DFT results

DFT-r2SCAN gives cubic BAs (space group F-43m) (at 2.5 GPa) a volume of 13.5 Å³/atom. In experiments on BAs (F-43m) at ambient pressure, the volume is 13.63 Å³/atom (diffraction).
DFT-r2SCAN gives PdRuGe (space group F-43m) a formation energy of -0.16 eV/atom.
PBEsol on HSE06 bands with spin–orbit coupling gives 2H-AlN (uniaxially strained by -2.25% along [11-20]) an electron mobility at 300 K (mean over directions) of 807.8 cm²/(V s), an electron mobility at 300 K (along the stress) of 890.6 cm²/(V s) and an electron mobility at 300 K (across the stress, on average) of 766.3 cm²/(V s). As measured, unstrained AlN (P63mc) has an electron mobility of 426 cm²/(V s).
DFT-PBEsol gives zinc-blende ZnSe (space group F-43m) (-1% uniaxial strain along [111]) a transverse speed of sound in a polycrystal of 2.306 km/s and an elastic Debye temperature of 273.3 K. In the lab, unstrained ZnSe (F-43m) shows a transverse speed of sound of 2.46 km/s and a Debye temperature of 271 K (calorimetric, extrapolated to 0 K).
DFT-PBEsol gives NiSi2 (space group Fm-3m) a bulk modulus of 156 GPa.
DFT-PBEsol gives wurtzite GaN (space group P63mc) (-0.75% biaxial strain in the (0001) plane) (remark: doubtful) a strain normal to the (0001) plane of 0.381 %.
DFT-PBEsol predicts that ordered InP0.75As0.25 (space group R3m) has a bulk modulus of 64 GPa.
DFT-PBEsol predicts that RuVN2 (ruthenium vanadium nitride) (space group P-6m2) has a density of states within about 0.2 eV of the Fermi level of 0.709 states/eV per atom, a mean Fermi velocity of 3.290 10⁵ m/s, a Drude plasma energy (mean over directions) of 5.114 eV, a Drude plasma energy (in the basal plane) of 4.947 eV, a Drude plasma energy (along c) of 5.433 eV and a resistivity times mean free path, ρλ (mean over directions) of 7.167 10⁻¹⁶ Ω m².
DFT-r2SCAN predicts that antifluorite K2Te (-2% (001) biaxial strain) has a mean electron effective mass of 0.31 m_e.
PW91 predicts that B20 PtAl (space group P213) (at 1.5 GPa) has a volume of 14.7 Å³/atom.
DFT-PBEsol predicts that C2 Si1 W1 (space group P-4m2) has a lowest optical phonon at the zone centre (negative if imaginary) of 16.79 cm⁻¹.
DFT (LDA) predicts that TiSi (space group Fm-3m) has a density of states within about 0.2 eV of the Fermi level of 0.300 states/eV per atom and a mean Fermi velocity of 3.578 10⁵ m/s.
GW (G₀W₀@PBE) predicts that rock-salt CaSe (under 3 GPa pressure) has a calculated smallest direct gap of 4.483 eV. In the lab, CaSe (NaCl structure, Fm-3m) at ambient pressure shows a smallest direct gap of 4.9 eV (2 K, at X).
DFT-PBEsol gives TaRuN (space group P4/nmm) a volume of 11.8 Å³/atom.
DFT-PBEsol predicts that LiCu2Zn intermetallic (space group Fm-3m) has an elastic constant C44 of 76.67 GPa and a Poisson's ratio (Hill average) of 0.366.
DFT-r2SCAN gives β-tin Si (space group I41/amd) a resistivity from phonons at 300 K (in the basal plane) of 6.901 μΩ cm, a resistivity from phonons at 300 K (along c) of 10.16 μΩ cm, an electron-phonon coupling constant λ of 0.865 and an electrons' mean free path at 300 K of 9.953 nm.
DFT-PBE gives B1 In1 P2 (space group P3m1) a volume of 18.4 Å³/atom.
GFN1-xTB (tight binding) gives β1-Ni3Si (uniaxially strained by -0.8% along [111]) (remark: without LO-TO splitting) a highest zone-center phonon frequency of 161 cm-1.
DFT-PBEsol predicts that LuNi2Ge2 (lutetium nickel germanide) (space group I4/mmm) has a calculated band gap of 0.00 eV.
vdW-DF predicts that MoP (space group P-6m2) has a volume of 15.2 Å³/atom. In the lab, it shows a volume of 14.35 Å³/atom (diffraction).
DFT-PBEsol predicts that As1 Ga1 N1 Sb1 (space group Pmm2) has a volume of 19.1 Å³/atom.
DFT-PBEsol gives alpha-cristobalite SiO2 (under 3 GPa pressure) a lattice constant a of 4.800 Å, a lattice constant c of 6.547 Å, a density of 2.646 g/cm³, a mean distance to the nearest neighbour of 1.620 Å, a shortest distance from O to its first shell of neighbours of 1.620 Å and a longest distance from O to its first shell of neighbours of 1.623 Å. As measured, SiO2 (cristobalite, tetragonal, P41212) at ambient pressure has a density of 2.3 g/cm³. As measured, SiO2 (tetragonal, P43212) at ambient pressure has a = 4.971, c = 6.918 Å.
PET-OMat-S (machine-learned potential) predicts that ScInN2 (space group P3m1) (remark: without LO-TO splitting) has a highest zone-center phonon frequency of 557 cm-1.
vdW-DF-cx gives gamma-TiAl (under 2 GPa pressure) a density of states within about 0.2 eV of the Fermi level of 0.898 states/eV per atom, a mean Fermi velocity of 3.698 10⁵ m/s, a Drude plasma energy (mean over directions) of 4.940 eV, a Drude plasma energy (in the basal plane) of 5.118 eV, a Drude plasma energy (along c) of 4.563 eV and a resistivity times mean free path, ρλ (mean over directions) of 8.623 10⁻¹⁶ Ω m².